Computed values

According to GGA-PBE, orthorhombic YReFe2Si2 (Cmmm, orthorhombic) (constrained to the YReRu2Si2 lattice) has a density of states N(E) averaged over approximately EF ± 0.2 eV of 1.025 states/eV per atom, an electron spin polarization in an energy window around EF of -26.44 % and a largest atomic spin magnetic moment of 1.720 μ_B.

At the HSE06 level, trigonal InGaAl2Sb4 (P3m1, trigonal) (ε_biax = -1% in the (0001) plane) shows a calculated energy band gap of 0.62 eV.

In the lab, GeSe (Pnma) shows a formation enthalpy of -50.3 kJ/mol (298.15 K, fluorine combustion calorimetry). At the SCAN level, cubic germanium monoselenide (GeSe) (F-43m, cubic) (remark: doubtful: it includes the strain energy of another functional's geometry) shows a ΔEf of 0.10 eV atom⁻¹.

At the GGA-PBEsol level, orthorhombic Ca3Ga8 (Immm, orthorhombic) shows a ΔEf of -0.47 eV atom⁻¹.

At the MACE-MPA-0+D3(BJ) (machine-learned potential) level, rhombohedral Ga5BN6 (R3, rhombohedral) shows a VRH shear modulus G of 102.3 GPa, a polycrystalline Young's modulus (Hill) of 257.2 GPa, an elastic constant C11 of 349.6 GPa, an elastic constant C12 of 131.7 GPa, an elastic constant C13 of 77.96 GPa and an elastic constant C33 of 321.7 GPa.

According to GGA-PBE, cubic FeAg3 (Pm-3m, cubic) (remark: not the ground state) has a net magnetic moment μ of 0.74 μB per atom.

According to GGA-PBE, hexagonal DyAuGe (P6_3mc, hexagonal) has a net magnetic moment μ of 1.64 μB per atom.

According to GGA-PBE, monoclinic Sn2HfSiO8 (C2, monoclinic) (constrained to the Sn2GeSiO8 lattice) (remark: doubtful) has a hole eff. mass (directional harmonic avg.) of 4.957 m_e.

According to GGA-PBE, hcp aluminium (strained +1.5% in shear between [1-100] and [11-20]) (remark: doubtful: the differences between the cells may be largely numerical noise or rounding) has a density of states N(E) averaged over approximately EF ± 0.2 eV of 0.416 states/eV per atom and a mean magnitude of the group velocity on the Fermi surface of 15.06 10⁵ m/s.

According to PET-MAD-S 1.6 (machine-learned potential), orthorhombic ZnSnPAs (I2_12_12_1, orthorhombic) (ε_biax = +2% in the (001) plane) has a cell volume per atom of 24.4 A^3/atom.

At the GGA-PBE level, rhombohedral CoSnS3 (R3c, rhombohedral) (FM state) shows a net magnetic moment μ of 0.19 μB per atom.

According to rSCAN, B1 zirconium monocarbide (ε_biax = +1.6% in the (110) plane) has a density of states N(E) averaged over approximately EF ± 0.2 eV of 0.136 states/eV per atom.

At the vdW-DF-cx level, InAlS3 (Cm) shows a calculated energy band gap of 0.99 eV.

According to HSE03, a sheet of Mo3Se5S has a calculated energy band gap of 1.79 eV.

At the SevenNet-l3i5 (machine-learned potential) level, trigonal Ba2SrHf3O9 (P-3m1, trigonal) shows a VRH shear modulus G of 97.06 GPa, a polycrystalline Young's modulus (Hill) of 242.2 GPa, an elastic constant C11 of 285.8 GPa, an elastic constant C12 of 92.18 GPa, an elastic constant C13 of 102.2 GPa and an elastic constant C33 of 274.0 GPa.

As measured, BaSrTi2O6 (alloy, Pm-3m) has a smallest direct gap of 3.96 eV (film, optical transmittance). According to revPBE, orthorhombic BST 50/50 (BaSrTi2O6) (Amm2, orthorhombic) (ε_biax = +1% in the (010) plane) has a calculated direct band gap of 2.385 eV.